Simulation summary

Q: What does DFT-PBEsol give for zinc-blende ZnSe?
A: The calculated lowest direct band-gap energy E$_{dir}$ is 1.241 eV.
Experimentally, it has a band gap of 2.82 eV.

Q: What does DFT-HSE06 give for antiperovskite Sr$_{3}$NSb (+0.8% (111) biaxial strain)?
A: The calculated lowest direct band-gap energy E$_{dir}$ is 0.936 eV.
In experiments on unstrained Sr3NSb (Pm-3m), the band gap is 1.15 eV (powder, diffuse reflectance).

Task: estimate the HSE06@PBE result for BeZnSe$_{2}$ (space group R3m, no. 160) (+1% (0001) biaxial strain).
Answer: calculated lowest direct band-gap energy E$_{dir}$ 3.374 eV

Task: estimate the DFT-HSE06 result for Ag2S (space group Pn-3m).
Answer: calculated lowest direct band-gap energy E$_{dir}$ 2.469 eV
In the lab, Ag2S (P21/c) shows a band gap of 1.14 eV.

Q: What does r2SCAN+D4 give for NaCl (table salt) (space group Fm$\bar{3}$m, no. 225) (same cell size and shape as NaBr)?
A: The calculated lowest direct band-gap energy E$_{dir}$ is 5.396 eV.
As measured, unstrained NaCl (Fm-3m) has a band gap of 8.75 eV (at an uncertain temperature).

Task: estimate the PBE+D3(BJ) result for ZnH$_{2}$O$_{2}$ (space group P$\bar{3}$m1, no. 164).
Answer: calculated lowest direct band-gap energy E$_{dir}$ 2.762 eV

Task: estimate the GW (G₀W₀@PBEsol) result for rock-salt magnesia (+2% (110) biaxial strain).
Answer: calculated lowest direct band-gap energy E$_{dir}$ 6.740 eV
Measurements on unstrained MgO (Fm-3m) find a band gap of 7.6 eV.

Q: What does DFT-HSE06 give for zinc-blende aluminium arsenide (under uniaxial strain of -3.6% in the [110] direction, other dimensions fixed)?
A: The calculated lowest direct band-gap energy E$_{dir}$ is 2.884 eV.
Experimentally, unstrained AlAs (F-43m) has a smallest direct gap of 3.1 eV.

Task: estimate the revPBE result for SiO2 (space group I41/amd).
Answer: calculated lowest direct band-gap energy E$_{dir}$ 6.045 eV
In the lab, SiO2 (P42/mnm) shows an optical gap of 8.75 eV (single crystal, 290 K, optical absorption threshold).

Q: What does WC give for rock-salt barium monoselenide (space group Fm$\bar{3}$m, no. 225) (-3% [111] uniaxial strain)?
A: The calculated lowest direct band-gap energy E$_{dir}$ is 1.968 eV.
As measured, unstrained BaSe (NaCl type, Fm-3m) has a smallest direct gap of 3.66 eV (single crystal, 2 K, direct gap at X point).

Task: estimate the GW (G₀W₀@LDA) result for K$_{2}$PtC$_{2}$ (space group P$\bar{3}$m1, no. 164).
Answer: calculated lowest direct band-gap energy E$_{dir}$ 1.431 eV

Task: estimate the HSE06@PBE result for zhangpeishanite (BaFCl) (at 1.5 gigapascals).
Answer: calculated lowest direct band-gap energy E$_{dir}$ 6.773 eV

Task: estimate the GLLB-SC result for Cd2HgS2Se (space group I-4m2).
Answer: calculated lowest direct band-gap energy E$_{dir}$ 1.181 eV

Q: What does GW (G₀W₀@PBE) give for GaBP2 (space group P-4m2)?
A: The calculated lowest direct band-gap energy E$_{dir}$ is 1.433 eV.

Q: What does GW (G₀W₀@LDA) give for Al$_{3}$AsSb$_{2}$ (space group P3m1, no. 156) (under uniaxial strain of +3% in the [0001] direction, other dimensions fixed)?
A: The calculated lowest direct band-gap energy E$_{dir}$ is 0.649 eV.

Task: estimate the HSE06@PBE result for GaInN2 (space group R3m).
Answer: calculated lowest direct band-gap energy E$_{dir}$ 1.174 eV
Experimentally, In0.5Ga0.5N (alloy, wurtzite, P63mc) has a band gap of 1.75 eV (film, 295 K, optical absorption).